Simulation summary

PBE gives orthorhombic LaScO3 in Pnma a theoretical smallest valence-to-conduction band gap at the same k-point of 3.968 eV. When LaScO3 (Pnma) is measured, the band gap is 6.0 eV (onset of optical conductivity).
PBEsol gives ordered Ge1.5Si1.5N4 in Imm2 ((001)-plane biaxial strain: +1%) a theoretical smallest valence-to-conduction band gap at the same k-point of 2.071 eV.
HSE06@PBE predicts that Na5LiS6 in Amm2 (-2.25% biaxial strain in the (001) plane) has a theoretical smallest valence-to-conduction band gap at the same k-point of 2.765 eV.
GFN1-xTB (tight binding) predicts that B2NP in R3m (+1.6% uniaxial strain along [0001]) has a theoretical smallest valence-to-conduction band gap at the same k-point of 1.260 eV.
PBEsol predicts that scandium aluminate in R3c (at 2.5 GPa) has a theoretical smallest valence-to-conduction band gap at the same k-point of 4.893 eV.
PBEsol predicts that Ba4OBr6 in P6_3mc (uniaxial strain ε = -2.25% along [0001]) has a theoretical smallest valence-to-conduction band gap at the same k-point of 4.170 eV.
PBE0@PBE predicts that Mg2GeSiN4 in P2_1 ((010)-plane biaxial strain: +0.5%) has a theoretical smallest valence-to-conduction band gap at the same k-point of 5.560 eV.
LAK predicts that ordered Sc0.875In0.125N in Cmmm has a theoretical smallest valence-to-conduction band gap at the same k-point of 0.863 eV.